DFT results

compound & symmetry & method & remark & top optical phonon [cm⁻¹] & measured \\
\hline
Br$_{17}$Li$_{10}$Sc$_3$Te & P1, #1 & r2SCAN & without LO-TO splitting & 329 & - \\
NbOI2 & C2 & r2SCAN & without LO-TO splitting & 511 & highest zone-centre phonon 612 cm⁻¹ (Raman) \\
perovskite barium zirconium sulfide & - & r²SCAN+rVV10 & without LO-TO splitting & 429 & - \\
BiMoO$_6$Y & Pca2$_1$, #29 & r2SCAN & without LO-TO splitting & 910 & - \\